First-principles data

[r²SCAN+rVV10] Tl₄In₃AlS₈ (P6₃/mmc): mass density = 6.54 g/cc, decomposition energy (negative if stable) = 33 meV atom⁻¹, energy of cohesion = 3.62 eV/atom
[the study of doping limits (r²SCAN, against HSE06's band edges)] Cu₂InAlO₄ (P2/c): p-type doping limit above the VBM = -0.52 eV, E_CBM − E_pin for n-type doping = 1.17 eV
[r²SCAN+rVV10] (210) K₄SnSe₄ surface (P4̄3n): surface energy = 0.36 J m⁻²
[r²SCAN+rVV10] SrLa₂GeTe₂ (P3̄m1): net magnetization = 0.00 Bohr magnetons per atom
[DFT-r2SCAN] GeW₂Se₄S (P3m1): net magnetization = 0.00 Bohr magnetons per atom
[DFT-r2SCAN] AlAsO₄ (Cmmm): ion-clamped dielectric constant (r²SCAN) = 3.70
[r²SCAN+U] AlV₂O₄ (Pmma): mass density = 4.42 g/cc, decomposition energy (negative if stable) = 29 meV atom⁻¹, density of states at the Fermi level = 0.13 per eV per atom
[r²SCAN+rVV10] Zr₄Pt₇Zn₅ (P4̄3m): net magnetization = 0.00 Bohr magnetons per atom
[DFT-r2SCAN] NbNi₄IrCuTe₂ (C2/m), element: Cu: mean screening shift of the Cu 2p3/2 core level = 0.36 eV
[DFT-r2SCAN] Rh₄HgZnTe₂ (P4mm): K0 = 38 GPa
[r²SCAN+rVV10] Mg3AlSb2P (C2221), (100) surface: ionization energy = 5.27 eV
[DFT-HSE06] BeAlGeN₃ (Cmc2₁): calculated minimum direct band gap = 4.72 eV, bandgap calculated with spin–orbit coupling (SOC) = 4.71 eV
[DFT-r2SCAN] (0001) Sc₃Hf₂Ge₃ surface (P6₃/mcm) (remark: on the Hf side of (0001), next to Hf): r²SCAN barrier height Eb for dissociative chemisorption of gaseous CH₄ = 0.05 eV, dissociation barrier of adsorbed CH₄ (r2SCAN) = 0.38 eV, r2SCAN transition-state energy for CH₄ dissociation = 0.05 eV
[DFT-r2SCAN] SrLa2O4 (Cmcm): calculated energy band gap = 3.11 eV
[r²SCAN (on a learned potential's structures, which DFT didn't relax again where its forces were small, with any size correction from that potential's own relaxations)] Sr₂FeTiO₆ (I4/m), ion: H, by: interstitial, directions: 3 (remark: here with no correction for the supercell's size): 3D migration barrier of interstitial H = 0.41 eV
[DFT-r2SCAN] face-centered cubic Co: volume per atom = 10.8 Å³/atom; vs experimental value: volume = 11.13 Å³/atom (291 K, diffraction)
[DFT-r2SCAN] Li4(BH4)(NH2)3 (I213), (100) surface: ionization energy = 4.97 eV
[DFT-r2SCAN] (0001) GeIrO₂ surface (P3̄), slab: large: E_ads(H) from r2SCAN = -0.51 eV
[DFT-r2SCAN] CuTi₁₂N₁₀ (P2/m): volume per atom = 10.3 Å³/atom
[DFT-r2SCAN] KAl₇Si₂F₃₀ (P3̄) (remark: with most of the surface rearranged): elongation of the crystal's equilibrium form = 1, degree of flatness of the equilibrium particle shape = 1.68, surface area fraction of the dominant form on the equilibrium crystal shape = 45 %, Wulff-averaged surface energy = 0.62 J m⁻², formation energy of a 5 nm nanoparticle = -3.644 eV/atom, sphericity of the Wulff shape = 0.84
[DFT-PBEsol] Mo₄RuPd₃ (P4mm): formation energy per atom = 0.01 eV/atom
[r²SCAN+rVV10] VAs (P6₃/mmc): formation energy per atom = -0.56 eV/atom
[DFT-r2SCAN] Gd₃MgHO₅ (Cmc2₁): K0 = 121 GPa
[r²SCAN+rVV10] Cd₂SiTe₄ (I4̄): net magnetization = 0.00 Bohr magnetons per atom